r2SCAN+D3(BJ) run on BaPbI (space group R-3m) finished: energy of formation = -1.44 eV/atom
DFT-PBEsol run on Mg3ZnSe4 (space group P4/mmm) (remark: doubtful: the gap is so narrow that the bands may be inverted) finished: hole mass (harmonic mean over directions) = 0.491 m_e
PET-OMat-S+D3(BJ) (machine-learned potential) run on delafossite copper gallium oxide (space group R-3m, rhombohedral), under biaxial strain of -0.5% in the (10-10) plane finished: lowest optical phonon at the zone centre (negative if imaginary) = 123.0 cm⁻¹
PET-OMAD-S (machine-learned potential) run on ZrNbV4 (space group F-43m, cubic), uniaxial [111] strain of -0.5% finished: energy relative to the unstrained cell = 0.042 meV/atom, uniaxial stress, positive in tension = -0.147 GPa
DFT-r2SCAN run on K3Cu3P2 (space group R-3m, rhombohedral), at a pressure of 4 GPa (remark: without LO-TO splitting) finished: top optical phonon = 399 cm-1
optB88-vdW run on CoAuIn4 (space group P4/mmm) finished: density of states within about 0.2 eV of the Fermi level = 0.638 states/eV per atom
DFT-r2SCAN run on Fr2NaGaClF5 (space group I4mm, tetragonal) finished: volume = 20.0 Å³/atom
PET-OMAD-S (machine-learned potential) run on ZrNbTi2Si4 (space group Pm, monoclinic) finished: volume = 15.4 Å³/atom
DFT-PBEsol run on HfMo2C3 (space group P-3m1, trigonal) finished: lowest optical phonon at the zone centre (negative if imaginary) = 79.00 cm⁻¹
DFT-HSE06 run on ordered BaAl0.5Ga1.5Te4 (space group P-42m, tetragonal) finished: highest zone-centre vibration of the computed cell = 327.5 cm⁻¹, energy of mixing from BaAl2Te4 and BaGa2Te4 in the P4/nbm structure = 0.372 meV/atom
DFT-HSE06 run on ordered Cd0.25Zn0.75S0.75Te0.25 (space group P3m1, trigonal), uniaxial [1-100] strain of +0.75% finished: theoretical band gap = 1.11 eV
HSE06+D3 run on InSbS4 (space group P2/m, monoclinic) finished: volume = 23.3 Å³/atom
DFT-r2SCAN run on MgSc2HfO6 (space group R3, rhombohedral) (remark: doubtful) finished: mean electron mass = 2.32 m_e
DFT-PBEsol run on Mo2NbRu2Cu (space group P4mm, tetragonal) finished: density of states within about 0.2 eV of the Fermi level = 1.010 states/eV per atom, shear modulus (Hill average) = 92.84 GPa, Young's modulus (Hill average) = 247.5 GPa, elastic constant C11 = 416.9 GPa, elastic constant C12 = 118.4 GPa, elastic constant C13 = 205.8 GPa
PET-OMAD-S (machine-learned potential) run on Ti2Sn3C5 (space group R3m, rhombohedral) finished: energy of formation = 0.40 eV/atom
DFT-PBEsol run on NaMgP (space group P4/nmm) finished: lowest optical phonon at the zone centre (negative if imaginary) = 88.00 cm⁻¹, mean lattice thermal conductivity at 300 K = 2.472 W/(m K), lattice thermal conductivity across the c axis at 300 K = 2.802 W/(m K), lattice thermal conductivity along the c axis at 300 K = 1.813 W/(m K), mean lattice thermal conductivity at 300 K with a single isotope of each element = 2.502 W/(m K)
rVV10 run on MgAu2F8 (space group C2/m, monoclinic) finished: volume = 14.1 Å³/atom; vs measured: MgAu2F8 (P21/c): volume 14.02 Å³/atom (diffraction)
MACE-MPA-0 (machine-learned potential) run on Sc2PdAg (space group P4/mmm) finished: bulk modulus = 79 GPa
DFT-HSE06 run on Zn4In3HgAl4 (space group I4mm, tetragonal) finished: theoretical band gap = 0.00 eV
WC run on V2Pd (space group P4/nmm, tetragonal) (remark: doubtful: it includes the strain energy of another functional's geometry) finished: energy of formation = -0.19 eV/atom
DFT-PBEsol run on CaVB4 (space group P6/mmm) finished: elastic constant C33 = 369.6 GPa, elastic constant C44 = 166.6 GPa, Drude plasma energy (mean over directions) = 4.095 eV, Drude plasma energy (in the basal plane) = 4.562 eV, Drude plasma energy (along c) = 2.944 eV, resistivity times mean free path, ρλ (mean over directions) = 11.99 10⁻¹⁶ Ω m²
DFT-r2SCAN run on NiAg2Cu3 (space group P2/m) (remark: without LO-TO splitting) finished: top optical phonon = 243 cm-1
r2SCAN+D3(BJ)-ATM run on LaZrPO6 (space group P312, trigonal) finished: lowest optical phonon at the zone centre (negative if imaginary) = 64.09 cm⁻¹, mean electronic relative permittivity = 3.889, long-wavelength refractive index (mean over directions) = 1.972, birefringence (extraordinary less ordinary index) = -0.110
DFT-HSE06 run on Ga2AlBN4 (space group R3m, rhombohedral) finished: theoretical smallest direct gap = 4.251 eV, hole mass (harmonic mean over directions) = 0.550 m_e